GFN1-xTB (tight binding) predicts that HfTi2V2N5 (R-3m) (uniaxial strain ε = -0.8% along [0001]) (remark: doubtful: it relaxed to a cell whose proportions differ from the given one's by over 8%) has a volume of 9 Å³/atom.

PBE predicts that CoPtNi2Si4 (Pm) (uniaxial strain ε = +1.6% along [100]) has a lattice parameter a of 5.320 Å, a cell length b of 3.337 Å, a cell parameter along the c axis of 5.832 Å, a mass density of 7.761 g/cm^3, an average nearest-neighbour interatomic distance of 2.316 Å and a smallest first-neighbour distance of platinum of 2.378 Å.

PBEsol gives CdGa2S2Se2 (C2) a volume of 24 Å³/atom.

PET-OMat-S (machine-learned potential) gives Si3Ge5 (Pmm2) a volume of 22 Å³/atom.

PBE gives Cs2PbSnCl6 (P4/m) a hole effective mass (harmonic mean over directions) of 0.218 m₀.

PBE gives Co2Te3 (R-3) a mass density of 7.984 g/cm^3, an average nearest-neighbour interatomic distance of 2.568 Å, a lattice parameter a of 6.682 Å, a cell parameter along the c axis of 16.16 Å and a mean distance between the cobalt site and the 6 closest atoms of 2.588 Å.

PBEsol predicts that HfNbO4 (Pc) has an E_f of -3.1 eV atom⁻¹.

PET-OMat-S+D3(BJ) (machine-learned potential) gives Na2SnMoO6 (R-3) a Hill-averaged shear modulus G_H of 58.39 GPa, an isotropic Young's modulus in the Voigt–Reuss–Hill (VRH) scheme of 153.8 GPa, an elastic stiffness constant C11 of 255.4 GPa, an elastic stiffness constant C12 of 91.11 GPa, an elastic stiffness constant C13 of 86.63 GPa and an elastic stiffness constant C33 of 221.8 GPa.

PW91 predicts that an atomically thin sheet of HfTe2 (hafnium ditelluride) has a DOS within ~0.2 eV of E_F of 0.234 states/eV per atom.

HSE06@PBE predicts that thortveitite-type In2Ge2O7 (C2/m) (-0.8% uniaxial strain along [100]) has a computed band gap of 3.5 eV. In the lab, unstrained In2Ge2O7 (C2/m) shows a band gap of 4.43 eV.

r2SCAN predicts that AlW2Mo3 (Pm) ((100) biaxial strain, ε_∥ = +2%, ε_⊥ = 0) has a DOS within ~0.2 eV of E_F of 0.523 states/eV per atom, an E_strain of 21.66 meV per atom and a mean in-plane stress (negative in compression) of 10.82 GPa.

LDA predicts that wurtzite cadmium selenide (P6_3mc) has a bulk modulus B_0 of 58 GPa. As measured, it has a bulk modulus of 53 GPa (wurtzite).